Q: What does HSE06 give for MnPtAg (I4mm)?
A: The magnetic moment is 1.5 μB per atom.

Task: estimate the Tersoff (force field) result for 27R-silicon carbide (uniaxial strain ε = +1% along [0001]).
Answer: volume 10 Å³ per atom
As measured, unstrained SiC (27-layer polytype, R3m) has a volume of 10.34 Å³/atom (diffraction).

Task: estimate the PBEsol result for Ti4N2AsSb (P-6m2).
Answer: formation energy -1.3 eV per atom

Task: estimate the LDA result for Sr2PdSe (No. 166) (remark: doubtful: it includes the strain energy of another functional's geometry).
Answer: formation energy -1.2 eV per atom

Q: What does r2SCAN give for Mg4PdSn (I422) (on the lattice of Mg4PdAl)?
A: The mean distance to the nearest neighbour is 2.769 Å and the mean distance from the Sn site to its 10 nearest neighbours is 2.804 Å.

Q: What does PBEsol+D3 give for Na2SrGeI6 (R3)?
A: The volume is 37 Å³ per atom.

Q: What does HISS give for ScIn3 (No. 225)?
A: The volume is 24 Å³ per atom.
As measured, ScIn3 (Pm-3m) has a volume of 22.18 Å³/atom (diffraction).

Task: estimate the PET-OMAD-S (machine-learned potential) result for Ga4NP3 (No. 160).
Answer: formation energy -0.3 eV per atom

Q: What does r2SCAN+D3(BJ) give for indium monoselenide (No. 12)?
A: The volume is 29 Å³ per atom.

Q: What does PBEsol+DMFT give for YCuMnGe2 (No. 119) (under uniaxial strain of +1.5% in the [110] direction, other dimensions fixed)?
A: The largest lasting moment of a d shell in the paramagnet is 3.151 μB and the largest instantaneous moment of a d shell is 3.373 μB.

Q: What does r2SCAN give for Fe9Ge (No. 12) (pressurized to 5 GPa)?
A: The lowest optical phonon at the zone centre (negative if imaginary) is 136.7 cm⁻¹.

Task: estimate the r2SCAN result for YCd5 (No. 216).
Answer: density of states within about 0.2 eV of the Fermi level 0.447 states/eV per atom

Task: estimate the MACE-MPA-0 (machine-learned potential) result for ZrMoP (No. 189).
Answer: volume 16 Å³ per atom

Q: What does TM give for Ti3WIr2 (No. 123)?
A: The density of states within about 0.2 eV of the Fermi level is 0.696 states/eV per atom.

Task: estimate the r2SCAN result for Ag2CdSiSe3Te (Cm).
Answer: formation energy -0.4 eV per atom

Q: What does HSE06 give for Ga4NP2As (No. 115)?
A: The theoretical smallest direct gap is 1.104 eV.